First-principles data

| compound | space group | theory | heat of formation [eV/atom] | lab value |
|---|---|---|---|---|
| intermetallic HfAu<sub>2</sub> | I4/mmm, tetragonal | revPBE | -0.55 | - |
| anti-CdCl2-type Y<sub>2</sub>C | - | BLYP | -0.37 | - |
| cubic double perovskite Ba<sub>2</sub>YbTaO<sub>6</sub> | - | DFT-LDA | -3.39 | - |
| ErBiW<sub>2</sub>O<sub>9</sub> (erbium bismuth tungsten oxide) | Pnma, orthorhombic | HSEsol | -2.39 | - |
| intermetallic Pd<sub>2</sub>ZrGa | Fm-3m, cubic | PET-OMat (a learned potential that was trained on PBE), at its own relaxed structure and not DFT's | -0.72 | - |
| alpha-ZrW<sub>2</sub>O<sub>8</sub> | - | DFT-LDA | -2.71 | - |
| alpha-CuInSe<sub>2</sub> | - | AM05 | -0.41 | formation enthalpy = -200 kJ/mol |
| Ni3Sn-type Mg<sub>0.75</sub>Cd<sub>0.25</sub> | - | PBE+D3 | -0.08 | formation enthalpy = -22.6 kJ/mol for CdMg3 (298 K) |
| intermetallic Pt<sub>2</sub>Al<sub>3</sub> | P-3m1, trigonal | r2SCAN meta-GGA | -1.09 | formation enthalpy = -475 kJ/mol (quoted from the de Boer and Pretorius compilations) |
| perovskite KNiF<sub>3</sub> | - | r²SCANh | -2.81 | - |
| cubic Na<sub>2</sub>S | - | GGA-PBE | -1.08 | formation enthalpy = -1.29 eV/atom (cubic, 298 K) |
| Cs<sub>2</sub>HgSe<sub>2</sub> (cesium mercury selenide) | Pbam, orthorhombic | SCAN | -1.04 | - |
| ScAu2 | I4/mmm | vdW-DF3-opt2 | -0.87 | formation enthalpy = -250.2 kJ/mol (high-temperature direct synthesis calorimetry) |
| Bi<sub>4</sub>GeTe<sub>7</sub> | P-3m1, trigonal | MS2 | -0.18 | formation enthalpy = -231.7 kJ/mol (powder, 298 K, EMF of concentration cells) |
| β-AgI | P63mc | revTPSS | -0.11 | formation enthalpy = -14.9 kcal/mol, or -0.323 eV/atom (hexagonal) |
| NaInSe<sub>2</sub> (sodium indium selenide) | R-3m, rhombohedral | BEEF-vdW | -0.81 | - |